At the DFT (PBEsol) level, Na4TiP2O9 (Cmme, orthorhombic) (under +6.75% shear between [010] and [100]) shows a mean distance to the nearest neighbour of 1.771 Å, a shortest distance from P to its first shell of neighbours of 1.524 Å and a longest distance from P to its first shell of neighbours of 1.582 Å. At the DFT (PBEsol) level, a sheet of BiSb5Se3Te6 (+1.5% uniaxial strain along a shortest lattice vector, other dimensions held) shows an ionization potential of 5.06 eV. According to PBE+D3, Ga4P3As (Cm, monoclinic) (remark: doubtful: it includes the strain energy of another functional's geometry) has an energy of formation of -0.40 eV per atom. At the PET-MAD-S 1.6 (machine-learned potential) level, Ga6AsSb5 (Cm, monoclinic) shows a shear modulus (Hill average) of 31.40 GPa, a Young's modulus (Hill average) of 78.17 GPa, a Poisson's ratio (Hill average) of 0.245, a Vickers hardness (empirical estimate) of 4.741 GPa, a longitudinal speed of sound in a polycrystal of 4.119 km/s and a transverse speed of sound in a polycrystal of 2.394 km/s. According to rVV10, SnGeSb4S8 (R-3m) has a mean electron mass of 0.23 electron masses. At the DFT-LDA level, CsCl-type YRh shows a density of states within about 0.2 eV of the Fermi level of 0.549 states/eV per atom, a mean Fermi velocity of 4.750 10⁵ m/s, a shear modulus (Hill average) of 37.53 GPa, a Young's modulus (Hill average) of 102.8 GPa, an elastic constant C11 of 175.2 GPa and an elastic constant C12 of 110.3 GPa. According to r2SCAN meta-GGA, a 2D form of TaWSe4 (uniaxial Δa/a0 = +4.8% at fixed transverse dimensions, with a the shortest lattice vector) has a work function of 5.52 eV. At the LAK level, SiCO4 (P21, monoclinic) (remark: doubtful: it includes the strain energy of another functional's geometry) shows an energy of formation of -1.94 eV per atom. According to DFT (PBE), Cd4Zn2S3Se3 (P3m1, trigonal) has a hole mass (harmonic mean over directions) of 0.290 m_e. According to DFT (PBEsol), RbMnSb (P4/nmm, tetragonal) ((001) in-plane biaxial strain of +3%) (remark: doubtful) has a hole mass (harmonic mean over directions) of 0.913 m_e and an energy relative to the unstrained cell of 7.019 meV/atom. At the revTPSS level, Ba2BiNbO6 (Pmm2, orthorhombic) (remark: doubtful) shows a mean electron mass of 1.53 electron masses. According to DFT (PBEsol), NiAl2 (Fm-3m, cubic) has a density of 4.188 g/cm³, a mean distance to the nearest neighbour of 2.439 Å, a lattice constant a of 5.632 Å and a mean distance from the Ni site to its 8 nearest neighbours of 2.439 Å. At the DFT (PBEsol) level, Pb2ZrTiO6 (Amm2) (-2% uniaxial strain along [100]) shows a longest distance from Pb to its first shell of neighbours of 2.957 Å and a mean transverse strain of 0.998 %. At the DFT (PBEsol) level, FeCoPdNi (Pmmm, orthorhombic) (uniaxial [100] strain of -3%) shows a longest distance from Fe to its first shell of neighbours of 2.604 Å and a mean transverse strain of 1.250 %. At the DFT-LDA level, Ca2TiCrO6 (P4/mmm, tetragonal) shows a net moment of 0.20 μB per atom. At the PET-OMAD-S (machine-learned potential) level, Al3In2N3Sb2 (Cm, monoclinic) shows a lowest optical phonon at the zone centre (negative if imaginary) of 58.09 cm⁻¹. According to PET-OMat-S (machine-learned potential), AlBN2 (P3m1, trigonal) ((0001) in-plane biaxial strain of -3%) has a volume of 7.9 Å³ per atom. At the DFT (PBE) level, Ag2PdSn (Pm, monoclinic) shows a volume of 18.5 Å³ per atom. At the HSE06 hybrid DFT level, GeSc4Te7 (P-3m1, trigonal) shows a calculated smallest direct gap of 1.803 eV. At the MACE-MPA-0+D3(BJ) (machine-learned potential) level, WMo2S6 (Cm, monoclinic) (uniaxial [010] strain of +0.75%) shows an energy relative to the unstrained cell of 0.840 meV/atom and a uniaxial stress, positive in tension of 2.033 GPa. According to SCAN, PdSe (Fm-3m, cubic) has a calculated band gap of 0.00 eV. Experiment gives PdSe (P42/m) a band gap of 0.2 eV (thermal gap). At the DFT (PBE) level, Sr4Hf3O10 (I4/mmm) shows a density of 6.894 g/cm³, a mean distance to the nearest neighbour of 2.212 Å, a lattice constant a of 4.146 Å, a lattice constant c of 29.32 Å and a mean distance from the Hf site to its 6 nearest neighbours of 2.077 Å. At the HSE06@PBE level, α-Si3N4 ((10-10) in-plane biaxial strain of +1.6%) shows a calculated smallest direct gap of 6.188 eV. Experimentally, unstrained Si3N4 (P31c) has an optical gap of 5.6 eV (powder, diffuse reflectance edge). At the r²SCAN+rVV10+SOC level, NiIrSi2 (P21, monoclinic) (P = 12 GPa) shows a density of states at the Fermi level of 0.312 states/eV per atom.